Simulation summary

When LiBr (No. 225) (keeping the LiCl lattice) is calculated with GLLB-SC, the calculated minimum direct band gap is 9.334 eV. In experiments on unstrained LiBr (rock salt, Fm-3m), the band gap is 7.6 eV (mostly low-temperature values).
When Mg2Zn2S3Se (No. 156) is calculated with revPBE+SOC, the calculated minimum direct band gap is 2.067 eV.
When monoclinic HfO2 (P21/c) (+2% biaxial strain in the (001) plane) is calculated with GGA-PBE, the calculated minimum direct band gap is 4.015 eV. In the lab, unstrained HfO2 (monoclinic, P21/c) shows a smallest direct gap of 5.61 eV (powder, 300 K, diffuse reflectance).
We ran r²SCAN on Ba2ZrTiO6 (P4/mmm) (+1% uniaxial strain along [001]) and found that its calculated minimum direct band gap is 2.390 eV.